anatase-type O₂Sn in I4₁/amd, biaxially strained by +1.2% in the (001) plane by r2SCAN => V/N 14 Å^3/atom; vs experimental value: unstrained O2Sn (P42/mnm): volume 11.92 Å³/atom (diffraction)
AuCuSb₄Y₂ in P4̄m2, +3% (001) biaxial strain, out-of-plane dimension fixed by PBEsol => density of electronic states g(E) within roughly 0.2 eV on either side of the Fermi level 0.331 states/eV per atom, strain energy 21.94 meV atom⁻¹, average in-plane stress (tensile positive) 4.873 GPa
ordered Cs₀.₅Rb₀.₅F in P4/mmm by PBEsol (remark: without LO-TO splitting) => maximum zone-center phonon frequency (no LO-TO splitting) 171 cm-1
Al₂Fe in I4/mmm, with the lattice vectors of RuAl₂ by PBEsol => bulk modulus K 104 GPa
ordered Mg₀.₅Zn₀.₅O in P3m1 by rigid-ion Morse (force field) => relative energy E_rel (reference: Fmm2 structure) -20.76 meV atom⁻¹
tetragonal As₂BaFe₂ in I4/mmm, biaxially strained by +1.2% in the (001) plane by PBEsol => lattice parameter a 3.965 Å, cell parameter along the c axis 12.21 Å, D_calc 6.901 g/cm³, average nearest-neighbor distance ⟨d_NN⟩ 2.519 Å, d_min(As–first shell) 2.306 Å, d_max from As to its first coordination shell 2.306 Å; vs experimental value: unstrained As2BaFe2 (I4/mmm): a = 3.961, c = 13.02 Å (293 K, diffraction)
ordered Sn₀.₂₅Si₀.₇₅O₂ in Cmmm by r2SCAN => V/N 9 Å^3/atom
Al₂ClSb in P6̄m2, with the lattice vectors of Tl₂SbCl by rev-vdW-DF2 => average nearest-neighbor distance ⟨d_NN⟩ 2.633 Å, average distance from the Al site to its first coordination shell 3.053 Å
V6GaSn in Pm-3, spins alternating (111) planes by PBEsol => density of electronic states g(E) within roughly 0.2 eV on either side of the Fermi level 1.658 states/eV per atom, maximum local spin moment 0.002 Bohr magnetons, ΔE with respect to the FM-initialized state 1.36 meV per V atom
In2ScAlN4 in I-42m by PET-MAD-S 1.6 (machine-learned potential) => elastic stiffness coefficient c44 100.3 GPa, isotropic Poisson ratio (VRH) 0.309, longitudinal acoustic velocity (polycrystalline average) 6.729 km/s, transverse acoustic velocity v_T in polycrystalline form 3.535 km/s, elastic-constant Debye temperature T_D 489.6 K
CoNiCu in P3m1, -2.4% uniaxial strain along [11-20] by PBE => average Poisson strain 0.715 %
BaTiO3 in Pm-3m, on the lattice of SrTiO3 by r2SCAN (remark: without LO-TO splitting) => maximum zone-center phonon frequency (no LO-TO splitting) 522 cm-1; vs experimental value: unstrained BaTiO3 (tetragonal perovskite, P4mm): highest zone-centre phonon 520 cm⁻¹ (powder, 300 K, Raman spectroscopy)
CoMnRu₂ in P3m1 by PBEsol => density of electronic states g(E) within roughly 0.2 eV on either side of the Fermi level 1.190 states/eV per atom, average electron speed at the Fermi level 3.271 10⁵ m/s, spin polarisation in the vicinity of the Fermi level 7.32 %
GeSiC2 in R3m by PBE => softest optical mode frequency at q = 0 (negative if unstable) 168.8 cm-1
Nb3MoSe8 in Pmm2, +3% biaxial strain in the (010) plane, other dimensions held by rev-vdW-DF2 (remark: doubtful: the k-mesh, or the interpolation on it, may be too coarse) => density of electronic states g(E) within roughly 0.4 eV on either side of the Fermi level 0.635 states/eV per atom
S₅Sc₂Sn₂, nanosheet, with the lattice vectors of Sc₂Ge₂S₅ by WC+SOC => density of electronic states g(E) within roughly 0.2 eV on either side of the Fermi level 0.129 states/eV per atom
LiInO2 in I41/amd, +2% uniaxial strain along [001], other dimensions held by PBE (remark: without LO-TO splitting) => maximum zone-center phonon frequency (no LO-TO splitting) 524 cm-1
calcite-type GaBO3 in R-3c by HSEsol => theoretical energy band gap 6.1 eV
CsCl-type InRh in Pm3̄m by SevenNet-0 (machine-learned potential) => bulk modulus K 158 GPa
CTiW in R3m by PBEsol => V/N 12 Å^3/atom
Hf₂N₅NbZr₂ in R3m, biaxially strained by -1.5% in the (0001) plane by PBE => strain perpendicular to the (0001) plane 1.374 %
WO3 in Pm-3m, +2% biaxial strain in the (001) plane, other dimensions held by HSE06 => theoretical lowest direct bandgap 2.500 eV; vs experimental value: unstrained WO3 (P21/c): smallest direct gap 3.5 eV (direct optical gap, photoelectrochemical)
La2ScFeO6 in P-6m2 by SevenNet-0 (machine-learned potential) (remark: not the ground state) => elastic stiffness coefficient c44 70.71 GPa, isotropic Poisson ratio (VRH) 0.355, longitudinal acoustic velocity (polycrystalline average) 6.115 km/s, transverse acoustic velocity v_T in polycrystalline form 2.901 km/s, elastic-constant Debye temperature T_D 394.3 K
As₂Ge₂Te₅ in P3m1 by PET-OMat-S (machine-learned potential) (remark: doubtful: it includes the strain energy of another functional's geometry) => formation energy per atom 0.0 eV per atom
ordered Sn₀.₁₂₅Ge₀.₈₇₅ in Cm by PBEsol => lattice parameter a 13.56 Å, cell length b 4.087 Å, cell parameter along the c axis 7.095 Å, D_calc 5.378 g/cm³, average nearest-neighbor distance ⟨d_NN⟩ 2.472 Å, angle β between the conventional lattice vectors a and c 99.97 degrees
CsCu2Br3 in Cmcm by PBEsol => d_max from Cu to its first coordination shell 2.613 Å
HfZr2SiO8 in Cm by SevenNet-0 (machine-learned potential) => formation energy per atom -3.1 eV per atom
ordered W₀.₅Mo₀.₅SeTe in P3m1 by PBE+D3(BJ) => softest optical mode frequency at q = 0 (negative if unstable) 29.65 cm-1
Al₂C₃Hf₅ in R3̄m by PET-OMAD-S (machine-learned potential) => softest optical mode frequency at q = 0 (negative if unstable) 44.61 cm-1
Zr2Si2SO7 in Cm by PBE => average electron effective mass 2.07 m_e
Hf₃PtS₃Se₅ in P3m1 by PBE+D3(BJ) => D_calc 7.516 g/cm³, average nearest-neighbor distance ⟨d_NN⟩ 2.567 Å, lattice parameter a 3.679 Å, cell parameter along the c axis 23.03 Å, average Pt-site bond length (6 nearest neighbors) 2.507 Å
TaVCo4 in F-43m, -3.6% uniaxial strain along [001] by PBEsol => D_calc 11.29 g/cm³, average nearest-neighbor distance ⟨d_NN⟩ 2.391 Å, d_min(V–first shell) 2.623 Å, d_max from V to its first coordination shell 2.818 Å, average Poisson strain 1.234 %